tetragonal RbCl2F (P4/mmm) was studied in vdW-DF-C09, where its formation energy equals -1.73 eV/atom.
tetragonal Ta2WMo (P4/mmm) was studied in HSE12s, where its density of states within about 0.4 eV of the Fermi level equals 0.690 states/eV per atom.
Within HSE12s, orthorhombic WRu2VC4 (Pmm2) is found to have a computed band gap of 0.00 eV.
MgPt2In (I4/mmm) was studied in optB88-vdW, where its lowest optical phonon at the zone centre (negative if imaginary) equals 71.35 cm⁻¹.
Within HSE06, Cd2SnO4 (Pbam) (+1.2% biaxial strain in the (100) plane) (remark: without LO-TO splitting) is found to have a highest zone-center phonon frequency of 622 cm-1.
Within SCAN, orthorhombic Mg2CdS2Se (Cmc21) is found to have a hole mass (harmonic mean over directions) of 0.687 m_e.
tetragonal Mo5PtAl2 (P-4m2) was studied in HSE06, where its density of states within about 0.2 eV of the Fermi level equals 0.507 states/eV per atom.
In experiments on HfTiO4 (orthorhombic, Pbcn), the optical gap is 3.42 eV (film, annealed, indirect allowed transition, XPS Hf:Ti 0.38:0.62, optical absorption). Within HSEsol, orthorhombic hafnium titanate (Pmn21) (constrained to the HfZrO4 lattice) is found to have a computed band gap of 2.69 eV.
Within PBEsol, cubic MgScAuCu (F-43m) (constrained to the MgScIrCu lattice) is found to have a computed band gap of 0.00 eV.
V2In (I4/mmm) was studied in r2SCAN+rVV10, where its resistivity times mean free path, ρλ (in the basal plane) equals 8.821 10⁻¹⁶ Ω m² and its resistivity times mean free path, ρλ (along c) equals 50.38 10⁻¹⁶ Ω m².
In the lab, Rb2ZrF6 (P-3m1) shows a volume of 17.60 Å³/atom (diffraction). Within PET-MAD-S 1.6 (machine-learned potential), cubic rubidium hexafluorozirconate (Fm-3m) is found to have a volume of 18.9 Å³/atom.
monoclinic Ba2TcH7 (Cm) (shear strain of +6.75% between the [001] and [010] directions) was studied in PBEsol, where its mean distance to the nearest neighbour equals 1.883 Å.